γ-TeO2 (P212121) / revPBE0 / calculated energy gap 5.0 eV [observed: TeO2 (amorphous): optical gap 3.44 eV]
K3Na2AgTe3 (Amm2) / PBE0-1/3+SOC / calculated energy gap 2.9 eV
Cu2HgO4 (I41/amd), lattice fixed to that of Cu2ZnO4 / B3LYP+SOC / calculated energy gap 1.9 eV
Ba2SrNa (Cmmm), on the lattice of Ba2SrCa / r²SCAN / calculated energy gap 0.0 eV
Sc2Pt2Ni2ZnIn (P-4m2) / HSE06 / calculated energy gap 0.0 eV
K2Li2SnSe4 (C2/m) / HSE06 / calculated energy gap 1.2 eV
Ru2AlSi (Fm-3m), +0.5% uniaxial strain along [110] / mTASK / calculated energy gap 0.0 eV
TaNO (C2/m) / DD-r2SCANH / calculated energy gap 3.7 eV [observed: band gap 2.03 eV (powder, optical)]
TiTa4Mo (C2/m), +1.5% uniaxial deformation along [100] / GAM / calculated energy gap 0.0 eV
HfVW (P3m1), lattice fixed to that of TiVW / HSE06 / calculated energy gap 0.0 eV
ZrAl2Si (I-4m2) / OFR2 / calculated energy gap 0.0 eV
Sc2O2Se (P-3m1), -2% uniaxial deformation along [0001] / MS-PBEl / calculated energy gap 1.8 eV
Hg2AsI2 (P-1), at 6 GPa / M05 / calculated energy gap 2.2 eV
AgAlSnTeS3 (P1) / HSE06 / calculated energy gap 2.2 eV
RbCdP (P63/mmc) / GAM / calculated energy gap 0.3 eV
CdHg2ZnTe4 (P-4m2), -2% biaxial strain parallel to (110) / HSE06 / calculated energy gap 0.7 eV